Computed values

* L12 La3In (Pm-3m), (221) surface: DFT-r2SCAN work function 3.01 eV
* InGa3N4 (Cm), Tc on Ga's site: the study of a defect (r²SCAN, against HSE06's band edges) defect's formation energy in mid-gap, under the growth that favours it 1.34 eV, defect's formation energy in mid-gap on its cheapest site, under the growth that favours it 1.34 eV
* BaMg3O4 (Pm-3m): DFT-HSE06 calculated least direct gap 1.61 eV
* PbCuO2 (Imma): DFT-r2SCAN elongation of the equilibrium shape 1.01, flatness of the equilibrium shape 1.07, share of the equilibrium shape on its main form of face 43 %, mean surface energy of the equilibrium shape 0.662 J/m², formation energy of a 5 nm particle -0.898 eV per atom, sphericity of the equilibrium shape 0.94
* Li3PaS4 (P2/c), Pa-site Zr (Zr_Pa): r²SCAN, against HSE06's band edges defect's donor level, below the conduction-band bottom 1.86 eV, defect's acceptor level, above the valence-band top 0.91 eV, peak of the defect's emission 1.37 eV, defect's classical barrier to capture 0.56 eV
* AuInSe2 (I-42m), (001) surface: DFT-r2SCAN surface energy 0.09 J/m2
* Sc4Ni3Ru (P4/mmm): DFT-r2SCAN formation energy -0.52 eV/atom
* Ag2SnSe3 (Cmc21): DFT-r2SCAN shear modulus 11 GPa, Young's modulus 32 GPa
* BiBO3 (P21/c): HSE06 with spin-orbit coupling where it matters, over all directions mean electron effective mass 3.66 m_e
* CsBrF (I4/mmm): HSE06+D3 formation energy -1.94 eV/atom
* CaCu5-type LaNi5 (P6/mmm): r²SCAN+rVV10 volume 13.8 Å³/atom; vs experimental value: volume 14.46 Å³/atom (diffraction)
* La11V12O36 (P1): r²SCAN+U net magnetic moment 0.00 μB/atom
* Tm4GeSe3 (I4/mmm): r²SCAN+rVV10 bulk modulus 89 GPa
* K3Mg2Cl7 (I4/mmm), (001) surface: r²SCAN+rVV10 surface energy 0.19 J/m2
* Ba2O(SO4) (C2/m): DFT-r2SCAN volume 17.7 Å³/atom
* Cs8Mg4CrO4(SeO4)7·24H2O (P1): DFT-HSE06 calculated band gap with spin-orbit coupling 4.84 eV
* Ti2Sn3 (Cmce), (010) surface, slab: large: DFT-r2SCAN adsorption energy of C by r2SCAN 2.39 eV
* Sc2GaTe (Cmcm): DFT-r2SCAN energy of the cheapest swap of two unlike atoms 1.26 eV
* Li2SrPbO4 (I-42m): the study of doping limits (r²SCAN, against HSE06's band edges) n-type doping limit below the conduction-band bottom -0.37 eV, p-type doping limit above the valence-band top 1.26 eV
* Ti11IrB24 (R-3m): DFT-r2SCAN density 5.28 g/cm³, energy above competing phases 66 meV/atom, cohesive energy 6.73 eV/atom, states at Fermi level 0.21 per eV per atom
* MgZr2Te4 (P-1): DFT-r2SCAN volume 28.4 Å³/atom
* SrAl2SiO3N2 (P212121): DFT-HSE06 calculated least direct gap 5.26 eV, calculated band gap with spin-orbit coupling 5.26 eV, density 3.62 g/cm³, energy above competing phases 6 meV/atom; vs experimental value: density 3.701 g/cm³ (orthorhombic, calculated from lattice parameters)
* La3AgSnSe7 (P63): DFT-HSE06 calculated band gap 2.22 eV
* YHf2N3 (P-3m1): r²SCAN, from the Fermi surface mean plasma frequency 6.73 eV